r²SCAN+rVV10 run on Sr7Na2O8 [P-3m1, trigonal], (0001) surface plane finished: semilocal electron affinity = -1.28 eV, semilocal ionisation energy = 2.60 eV
RPBE run on InNb8Ta8Se6S [P4mm, tetragonal], (001) surface plane, slab: large (remark: relaxed again to a c axis 29% longer than its try's) finished: adsorption energy of H by RPBE = 0.21 eV
HSE06 run on SnTiCu2Cs2O6 [P21/m, monoclinic] finished: calculated band gap = 2.53 eV
r2SCAN run on C11b NbSi2 [I4/mmm] finished: volume = 14.7 Å³/atom; vs experiment: NbSi2 (P6222): volume = 14.60 Å³/atom (diffraction)
r2SCAN run on Zr6ZnN4 [Cmcm, orthorhombic] finished: density = 7.07 g/cm³, energy above competing phases = 18 meV/atom, cohesive energy = 6.49 eV/atom, states at Fermi level = 0.34 per eV per atom
r2SCAN run on MoNb4Te4 [I4/m, tetragonal] finished: density = 7.56 g/cm³, energy above competing phases = 12 meV/atom, cohesive energy = 4.95 eV/atom
r²SCAN+rVV10 run on LiNaCsSb [Pmn21, orthorhombic] finished: density = 3.40 g/cm³, energy above competing phases = 37 meV/atom, cohesive energy = 2.18 eV/atom
r²SCAN+rVV10 run on ZrLu14Te18 [P1, triclinic] finished: volume = 28.7 Å³/atom